Q: What does DFT-HSE06 give for triclinic Cl6 Cu2 Na1 Pb1 in P1, #1?
A: The magnitude of the largest Cu magnetic moment within atomic spheres is 0.52 μB.

Task: estimate the r²SCAN+rVV10 result for trigonal Br6 Cu5 Li1 in P3m1, #156.
Answer: electron effective mass m* 0.33 m_0

Q: What does DFT-r2SCAN give for orthorhombic Na3 O2 S2 V1 in Pbca, #61?
A: The mean atomic volume is 18.8 Å3/atom.
Experimentally, it has a volume of 19.02 Å³/atom (diffraction).

Q: What does DFT-r2SCAN give for Nb6PdPt in Pm-3?
A: The CIELAB lightness is 85, the color coordinate a* is -2, the CIE 1976 b* coordinate is -1 and the CIE 1976 a,b chroma is 2.